First-principles data

We ran DD-RSH-CAM on Sb substituting for P in Ag5PO4Te in P4/nmm (1 in 4) and found that its theoretical largest eigenvalue gap in the neighborhood of the Fermi level is 1.557 eV and its theoretical HOMO-LUMO gap is 1.557 eV. When a neutral H interstitial in Rb3AuI2 in I4/mmm (30-atom cell) is calculated with HSE06, the theoretical largest eigenvalue gap in the neighborhood of the Fermi level is 1.685 eV, the theoretical HOMO-LUMO gap is 1.685 eV, the total spin moment per cell is 1 μ_B and the maximum site-projected spin moment is 0.119 μ_B. We ran PBEsol on a neutral Li interstitial in CsNaPb2Br6 in R3 (30-atom cell) and found that its theoretical largest eigenvalue gap in the neighborhood of the Fermi level is 2.051 eV and its theoretical HOMO-LUMO gap is 0.454 eV. We ran r²SCAN on monoclinic In3Ga3Al2P8 (indium gallium aluminum phosphide) in Pm and found that its theoretical largest eigenvalue gap in the neighborhood of the Fermi level is 1.434 eV and its theoretical HOMO-LUMO gap is 1.434 eV. We ran LDA on a neutral Ca vacancy in Ca2TiO4 in Fddd (28-atom cell) and found that its theoretical largest eigenvalue gap in the neighborhood of the Fermi level is 3.809 eV and its theoretical HOMO-LUMO gap is 0.000 eV. When monoclinic SnGe4S4Se in Cm is calculated with LDA, the theoretical largest eigenvalue gap in the neighborhood of the Fermi level is 0.247 eV and the theoretical HOMO-LUMO gap is 0.247 eV. When monoclinic ScInGe2O7 in C2 is calculated with HSE06, the theoretical largest eigenvalue gap in the neighborhood of the Fermi level is 4.768 eV and the theoretical HOMO-LUMO gap is 4.768 eV. When K3PdH5 in P4/mbm is calculated with WC, the theoretical largest eigenvalue gap in the neighborhood of the Fermi level is 2.920 eV and the theoretical HOMO-LUMO gap is 2.920 eV. We ran HSE12 on a cobalt-for-calcium substitution in titanite-type CaGe2O5 in C2/c (1-in-4 replacement) and found that its theoretical largest eigenvalue gap in the neighborhood of the Fermi level is 5.101 eV, its theoretical HOMO-LUMO gap is 5.101 eV, its total spin moment per cell is 3 μ_B and its maximum site-projected spin moment is 2.732 μ_B. When monoclinic PbCd3Se4 (lead cadmium selenide) in Pm is calculated with r²SCAN, the theoretical largest eigenvalue gap in the neighborhood of the Fermi level is 1.017 eV and the theoretical HOMO-LUMO gap is 1.017 eV. When S substituting for O (2-fold site) in MnHfAs2O8 in I-4m2 (1 in 24) is calculated with DD-RSH-CAM (remark: not the ground state), the theoretical largest eigenvalue gap in the neighborhood of the Fermi level is 5.395 eV, the theoretical HOMO-LUMO gap is 5.395 eV, the total spin moment per cell is 15 μ_B and the maximum site-projected spin moment is 4.593 μ_B. We ran HSE06+D3(BJ) on a neutral sulfur vacancy (site 1 of 2) in trigonal Hf3S4Se2 in P31m (27 atoms/cell) (remark: doubtful: the k-mesh, or the interpolation on it, may be too coarse) and found that its theoretical largest eigenvalue gap in the neighborhood of the Fermi level is 1.756 eV. When a germanium-for-tellurium substitution in B8 MgTe (2.78% Ge doping) is calculated with HSE06 (remark: doubtful: the cells may be in different spin or electronic states, so their differences needn't come from the stated change), the theoretical largest eigenvalue gap in the neighborhood of the Fermi level is 0.437 eV and the theoretical HOMO-LUMO gap is 0.437 eV. Measurements on undoped MgTe (zincblende, F-43m) find a band gap of 3.4 eV (direct, low temperature). We ran LDA on brownmillerite-type Ca2Al2O5 and found that its theoretical largest eigenvalue gap in the neighborhood of the Fermi level is 3.663 eV and its theoretical HOMO-LUMO gap is 3.663 eV. We ran r²SCAN on orthorhombic Tl2AlF5 (thallium aluminum fluoride) in Cmcm and found that its theoretical largest eigenvalue gap in the neighborhood of the Fermi level is 4.265 eV and its theoretical HOMO-LUMO gap is 4.265 eV. We ran PBE0 on tetragonal Sr2GeO4 in I4/mmm and found that its theoretical largest eigenvalue gap in the neighborhood of the Fermi level is 5.388 eV and its theoretical HOMO-LUMO gap is 5.388 eV. When an iron-for-silicon substitution (site 1 of 3) in orthorhombic BaSi2 in Pnma (1-in-32 replacement) is calculated with r²SCAN, the theoretical largest eigenvalue gap in the neighborhood of the Fermi level is 0.462 eV and the theoretical HOMO-LUMO gap is 0.462 eV. Experiment gives undoped BaSi2 (Pnma) a band gap of 1.24 eV (diffuse reflectance). When a selenium-for-oxygen substitution (4-fold site) in monoclinic La2Ni2O5 (lanthanum nickel oxide) in C2/c (1-in-20 replacement) is calculated with HSE06, the theoretical largest eigenvalue gap in the neighborhood of the Fermi level is 2.740 eV, the theoretical HOMO-LUMO gap is 2.740 eV, the total spin moment per cell is 8 μ_B and the maximum site-projected spin moment is 1.705 μ_B. We ran HSE06 on a neutral F interstitial in Mg2HgZnS4 in P3m1 (32-atom cell) and found that its theoretical largest eigenvalue gap in the neighborhood of the Fermi level is 2.337 eV and its theoretical HOMO-LUMO gap is 0.000 eV. We ran HSE06 on a neutral potassium-on-rubidium antisite (site 1 of 2) in monoclinic Rb2KTlI4 (rubidium potassium thallium iodide) in P2/m (32 atoms/cell) and found that its theoretical largest eigenvalue gap in the neighborhood of the Fermi level is 4.248 eV and its theoretical HOMO-LUMO gap is 4.248 eV. We ran PBE0 on a phosphorus-for-sulfur substitution in tetragonal Cu2InBS4 in I-4 (1-in-20 replacement) and found that its theoretical largest eigenvalue gap in the neighborhood of the Fermi level is 1.498 eV, its theoretical HOMO-LUMO gap is 1.315 eV, its total spin moment per cell is 1 μ_B and its maximum site-projected spin moment is 0.205 μ_B. When MgZn3Si2O8 in Imm2 is calculated with DD-r2SCANH, the theoretical largest eigenvalue gap in the neighborhood of the Fermi level is 5.848 eV and the theoretical HOMO-LUMO gap is 5.848 eV. We ran r2SCANh on triclinic Cu8Zn4Si4TeSe15 in P1 and found that its theoretical largest eigenvalue gap in the neighborhood of the Fermi level is 1.592 eV and its theoretical HOMO-LUMO gap is 1.592 eV. We ran HSE12s on monoclinic Rb3KCu2P2 (rubidium potassium copper phosphide) in Pm and found that its theoretical largest eigenvalue gap in the neighborhood of the Fermi level is 1.869 eV and its theoretical HOMO-LUMO gap is 1.869 eV.